Formula	Space group	Case	expt.	Theory	Remark	Result
orthorhombic SrF2	-	(001) surface plane, d_slab = 14.8 Å	-	DFT (LDA)	doubtful	theoretical smallest direct gap 6.959 eV
HfZrS4	C2/m	sheet, 1 layer	-	DFT (LDA)	-	ionization potential 6.6 eV
Al2PAs	Pm	-	-	DFT-PBE	-	lattice constant a 6.881 Å; lattice constant b 3.973 Å; lattice constant c 9.725 Å
Pb2TeS	P4/mmm	antimony replacing tellurium, site fraction 1/8	-	DFT-PBEsol	-	lattice constant a 4.380 Å; lattice constant c 6.190 Å; mean distance from the doped site to its 6 nearest neighbours 3.059 Å; change in volume per atom -0.737 %
Nb2AsP	Imm2	C substituting for As, 1 in 9	-	MACE-MPA-0 (machine-learned potential)	-	substitution energy 2.2 eV
TiO2	Pnma	(010) surface, 5.7 Å film	bulk TiO2 (phase not stated): band gap 3.0 eV (bulk)	DFT-HSE06	-	theoretical band gap 5.0 eV
Al2GaP2As	P3m1	(11-20) surface plane, d_slab = 5.9 Å	-	PW91	-	electron affinity 5.1 eV
NiS	P42/mmc	neutral nickel-on-sulfur antisite defect, calculated in a cell of 32 atoms	-	DFT-PBEsol	-	theoretical gap between filled and empty levels 0.000 eV
ZnInAlO4	Imma	-	-	DFT-PBE	doubtful: it includes the strain energy of another functional's geometry	energy of formation -2.0 eV per atom
Sc3InN4	C2/m	aluminum replacing indium, site fraction 1/4	-	DFT-r2SCAN	-	substitution energy -2.3 eV
phenacite-type Ge3N4	-	(0001) surface plane, d_slab = 7.8 Å	-	DFT (LDA)	-	ionization potential 6.2 eV
NbP	I41md	(110) surface, 8.3 Å film	-	DFT-PBE	-	work function 3.9 eV
ThNiIn	P-62m	platinum replacing nickel (next to 3 In and 6 Th), Pt doping level: 16.7%	-	rVV10	-	density of states within about 0.4 eV of the Fermi level 0.635 states/eV per atom
In3GaS6	R3	mercury replacing indium (site 3 of 3), site fraction 1/9	-	TPSS	doubtful: it includes the strain energy of another functional's geometry	substitution energy 2.4 eV
lautite (CuAsS)	Pnma	neutral Ar interstitial, 24-atom cell, from the pure elements	-	PET-OMAD-S (machine-learned potential)	-	defect formation energy 3.0 eV
In2Ga2AlP4As	Cm	-	-	DFT-r2SCAN	doubtful	mean electron mass 0.12 electron masses
PbHfS3	Pnma	(010) surface plane, d_slab = 7.6 Å	-	DFT-PBEsol	-	electron affinity 4.5 eV
Pt2Pd2Se4TeS3	-	nanosheet	-	DFT-PBE	-	energy of formation -0.3 eV per atom
tetragonal FeTe	-	nanosheet, 1 monolayer	-	PBE+D3(BJ)	-	net moment 0.9 μB per atom
Ni2SiGe	Pmc21	(010) surface plane, d_slab = 11.5 Å	-	DFT-r2SCAN	-	theoretical band gap 0.0 eV
TaWN2	Pmm2	-	-	DFT-PBEsol	-	density of states within about 0.4 eV of the Fermi level 0.384 states/eV per atom
M'-YTaO4	P2/c	(010) surface, 10.8 Å film	-	DFT (LDA)	-	electron affinity 3.8 eV
Bi2InSbTe6	Pm	nanosheet, 2L	-	PBE+D3(BJ)	doubtful	electron affinity 4.9 eV
Zn2SSe	R3m	neutral zinc monovacancy (next to 1 S and 3 Se), calculated in a cell of 28 atoms	-	DFT-r2SCAN	-	mean outward shift of the defect site's first shell of neighbours -0.128 Å; largest shift of a host atom 0.164 Å
SbAs	R3m	(11-20) surface plane, d_slab = 14.2 Å	-	r2SCAN+D4	-	electron affinity 4.6 eV
ilmenite-type MgGeO3	R-3	(11-20) surface plane, d_slab = 7.4 Å	bulk MgGeO3 (Pbca): optical gap 5.68 eV (polycrystal, 295 K, diffuse reflectance)	HSE06@PBE	-	theoretical smallest direct gap 4.562 eV
W2S3Te	Pmn21	nanosheet, 1 monolayer	-	DFT (LDA)	doubtful	ionization potential 6.1 eV
RuCuAl4	I422	-	-	MACE-MPA-0 (machine-learned potential)	-	energy of formation -0.4 eV per atom
Bi	-	(11-20) film, about 14 Å thick, with Sn for the outermost Bi	-	DFT-PBEsol	-	density of states within about 0.2 eV of the Fermi level 0.482 states/eV per atom
MnBi2P2I2	R-3m	nanosheet, 2L	-	DFT (LDA)	-	work function 5.0 eV
SrAl4	I4/mmm	neutral aluminum monovacancy (4-fold site), calculated in a cell of 45 atoms	-	DFT-r2SCAN	-	density of states within about 0.4 eV of the Fermi level 0.282 states/eV per atom
Cu2Sb	-	(001)-oriented film, ~12 Å thick, outermost Sb replaced by Pb	-	DFT-PBE	-	work function 3.9 eV